GaAlAsSb [P3m1], (11-20) surface, 4.2 Å film
functional: PBE+D3(BJ)
calculated band gap: 1.65 eV

MoW3Se8, sheet
functional: WC
calculated band gap: 1.67 eV

Sb₂SSeTe [R3m], 2D sheet, 2L
functional: r²SCAN+D4
calculated band gap: 0.80 eV

ZrSi₃O₈ [Cmmm], (010) facet, 9.5 Å thin film
functional: HSE06@PBE
calculated band gap: 4.49 eV

wurtzite InN [P63mc]
functional: GGA-PBEsol
calculated band gap: 0.00 eV
measured: band gap 0.69 eV (wurtzite, 298 K)

ScAlO₃ [R32]
functional: GGA-PBE
calculated band gap: 4.39 eV

A-type Lu₂O₃ [P3̄m1], (0001) facet, 17.2 Å thin film
functional: HSE06@PBE
remark: doubtful: the step to a band edge, which was taken from another method's bands, may not hold here
calculated band gap: 5.62 eV
measured: bulk Lu2O3 (Ia-3): band gap 5.5 eV (optical edge)

ordered SnS₀.₅Te₀.₅ [Cm], (010) facet, 8.5 Å thin film
functional: HSE
calculated band gap: 1.12 eV